## SnTi3 [Pm-3m]
a learned potential, at 300 K with vibrations, on a structure that the potential relaxed and DFT didn't results
volume at 300 K from a machine-learned potential including vibrational effects: 18.08 Å^3/atom

## zinc-blende GaP [F-43m]
a learned potential, at 300 K with vibrations, on a structure that the potential relaxed and DFT didn't results
volume at 300 K from a machine-learned potential including vibrational effects: 20.32 Å^3/atom
experiment: volume 20.24 Å³/atom (diffraction)

## AlCuS4Sn [Imma]
a learned potential, at 300 K with vibrations, on a structure that the potential relaxed and DFT didn't results
volume at 300 K from a machine-learned potential including vibrational effects: 18.85 Å^3/atom

## CuGa3P2Se2 [P-4m2]
a learned potential, at 300 K with vibrations, on a structure that the potential relaxed and DFT didn't results
volume at 300 K from a machine-learned potential including vibrational effects: 21.00 Å^3/atom

## B2Fe3 [P4/mbm]
a learned potential, at 300 K with vibrations, on a structure that the potential relaxed and DFT didn't results
volume at 300 K from a machine-learned potential including vibrational effects: 8.81 Å^3/atom

## AlMgO4Sc [R3m]
a learned potential, at 300 K with vibrations, on a structure that the potential relaxed and DFT didn't results
volume at 300 K from a machine-learned potential including vibrational effects: 10.77 Å^3/atom

## B2O6TlY [R-3]
a learned potential, at 300 K with vibrations, on a structure that the potential relaxed and DFT didn't results
volume at 300 K from a machine-learned potential including vibrational effects: 11.54 Å^3/atom

## 3R-AgGaO2
a learned potential, at 300 K with vibrations, on a structure that the potential relaxed and DFT didn't results
volume at 300 K from a machine-learned potential including vibrational effects: 11.92 Å^3/atom
experiment: AgGaO2 (Pna21): volume 13.59 Å³/atom (293 K, diffraction)